DFT results

Formula	Space group	Case	observed	Method	Remark	Result
MgZnO2	P3m1	-	-	rigid-ion Morse (force field)	-	energy relative to the ordered Cm structure 0.608 meV atom⁻¹
NdLaS6	-	two-dimensional structure	-	DFT (PBEsol)	-	net spin moment 0.35 μB per atom
Si2N2O	Cmc21	+1.2% biaxial strain in the (001) plane	unstrained Si2N2O (Cmc21): volume 11.76 Å³/atom (diffraction)	DFT (PBE)	-	volume 12.5 A^3/atom
cubic LaAlO3	-	uniaxially strained by +3% along [001], zero transverse strain	-	DFT (PBE)	-	avg. NN distance rNN 2.075 angstrom; shortest bond length from Al to its first coordination sphere 1.905 angstrom; longest Al–X distance (X = first-shell neighbor) 1.962 angstrom
BiF3	Pm-3m	-	-	GW (G0W0@PBE)	-	theoretical minimum direct band gap 4.901 eV
ScGe	Cmcm	-	-	PET-MAD-S 1.6 (machine-learned potential)	-	volume 19.1 A^3/atom
PbRuO3	Pm-3m	-	-	DFT-LDA	-	density of states within about 0.2 eV of the Fermi energy 0.928 states/eV per atom; near-EF spin polarization 3.37 %; maximum site-projected spin moment 0.345 μB
BiSbSe3	R3m	-	-	r2SCAN+D3(BJ)	doubtful: it includes the strain energy of another functional's geometry	enthalpy of formation -0.34 eV atom⁻¹